Crystal; Space group; System; experimental value; Theory; Result
spinel CoRh2O4; -; -; -; r2SCAN+U; formation enthalpy -1.11 eV atom⁻¹
Ba2Mg12Zn7; P-6; -; -; r²SCAN; magnetic moment per atom 0.00 Bohr magnetons per atom
BaSrCuSi; Amm2; -; -; r²SCAN; "density 4.34 g/cm³; formation energy with respect to competing phases 94 meV per atom; energy of cohesion 3.36 eV atom⁻¹; DOS at E_F 0.60 per eV per atom"
Cu2CdGeTe3Se; Cm; -; -; r2SCAN+rVV10; "elastic shear modulus 23 GPa; modulus of elasticity 60 GPa"
Ni2GeO4; Fd-3m; neutral vacant Ni site (VNi); -; r2SCAN+U; M_tot(with vacancy) − M_tot(pristine) 2.43 μ_B
Zr2Ag(105) surface; I4/mmm; -; -; r²SCAN; E_surf 1.64 J m-2
NbNi3; Pmmn; -; volume 12.32 Å³/atom (diffraction); r²SCAN; atomic volume 12.0 A^3/atom
Ba3SnN; P4/mmm; -; -; r²SCAN; atomic volume 34.0 A^3/atom
langasite-type La3Ga5ZrO14; -; -; -; DD-RSH-CAM with spin-orbit coupling; calculated energy by which the lowest direct gap exceeds the band gap with the DD-RSH-CAM functional 0.08 eV
NiSi2; Fm-3m; -; -; LDA; bulk modulus B 168 GPa
Sr5B4TeO14; P4/mnc; -; -; HSE06; formation enthalpy -2.63 eV atom⁻¹
La2TlN(131) surface; Cmcm; -; -; r²SCAN; workfunction 2.67 eV